crystal  symmetry  case  theory  remark  result  experiment
TiMo₂AlCo₈  No. 156  -  PBEsol  -  net magnetic moment μ 0.36 Bohr magnetons per atom  -
CeBC  No. 107  -  PET-OMat-S (machine-learned potential)  -  volume 15.9 Å³/atom  -
ordered CsPbCl₁.₅I₁.₅  No. 25  -  PBE  -  electron effective mass m* 0.27 m0  -
CaCdF₄  No. 166  +2.25% biaxial strain parallel to (10-10)  PBE  -  electron effective mass m* 0.57 m0  -
Ga₅AlSb₆  No. 8  -  PET-OMat-S (machine-learned potential)  -  bulk modulus B 44 GPa  -
BeZn₃S₃Se  No. 156  -  PET-OMat-S (machine-learned potential)  -  bulk modulus B 68 GPa  -
Cd3Ga2SnO8  Cm  -  HSE06@PBE  -  computed Eg^dir 2.122 eV  -
In₂GaP₂Sb  No. 44  -  r2SCAN  -  minimum optical phonon frequency ω_min at the Γ point (imaginary modes negative) 68.55 cm⁻¹  -
InS  No. 225  lattice fixed to that of InSe  SevenNet-l3i5 (machine-learned potential)  -  bulk modulus B 26 GPa  -
ScGaAl₂P₄  No. 123  -  PBE  -  density of states within about 0.2 eV of the Fermi energy 0.278 states/eV per atom  -
BiCo₆InN₂  No. 123  -  r2SCAN  -  net magnetic moment μ 0.63 Bohr magnetons per atom  -
trigonal Te  P3221  -  PET-OMat-S (machine-learned potential)  -  minimum optical phonon frequency ω_min at the Γ point (imaginary modes negative) 78.72 cm⁻¹  -
InCu₇O₄  No. 12  -  r2SCANh  -  computed band gap 1.00 eV  -
Ba2SrTi3O9  Pmm2  -  HSE06  -  computed Eg^dir 3.873 eV  -
β-SiC  -  -  Tersoff (force field)  -  energy relative to the P3m1 phase 0.00 meV atom⁻¹  -
HfZr₂TaO₈  No. 38  -  RPBE  doubtful: a missing or small moment may come from starting with too little spin, or none  density of states within about 0.4 eV of the Fermi energy 0.347 states/eV per atom  -
cubic perovskite BaZrO₃  -  +1.6% biaxial strain parallel to (110)  GW (G₀W₀@PBE)  -  computed Eg^dir 4.559 eV  unstrained BaZrO3 (cubic perovskite, Pm-3m): smallest direct gap 5.3 eV (Gamma-Gamma)
V2S3Se  -  sheet, +1% biaxial strain in its plane  PBEsol  -  net magnetic moment μ 0.27 Bohr magnetons per atom  -
TiSn₂S₃Se₃  No. 156  -2.4% [1-100] uniaxial strain, lateral dimensions fixed  PBE+D3(BJ)  doubtful: the cells may differ in a second way, such as a distortion that only some of them made, so their differences needn't come from the stated change  E_strained − E_unstrained 4.987 meV atom⁻¹  -
wurtzite InSb  P63mc  +2% biaxial strain in the (0001) plane  PET-OMAD-S (machine-learned potential)  without LO-TO splitting  highest Γ-point phonon frequency 166 cm⁻¹  unstrained InSb (zinc blende, F-43m): highest zone-centre phonon 180 cm⁻¹ (Raman spectroscopy)
EuCo2Al9  P6/mmm  +3% uniaxial strain along [1-100]  PBE  -  density of states within about 0.4 eV of the Fermi energy 0.521 states/eV per atom; spin polarization near the Fermi level 54.73 %; maximum spin magnetic moment on a single atom 6.599 μB; E_strained − E_unstrained 5.818 meV atom⁻¹; uniaxial normal stress (compression negative) 3.697 GPa  -
ordered Ga₀.₁₂₅Al₀.₈₇₅P  No. 6  -  optB88-vdW  -  computed band gap 1.82 eV  -
Mg2Cd4ZnHgTe8  Imm2  -  PBE  -  a 9.249 Å; cell length b 9.255 Å; unit-cell edge length c 13.07 Å; mass per unit volume 5.299 g cm⁻³; average nearest-neighbour interatomic distance 2.792 Å; shortest center-to-vertex distance in the Te coordination polyhedron 2.719 Å  -
CaMg₂Sb₂  No. 164  -  GLLB-SC  -  electron effective mass m* 0.33 m0  -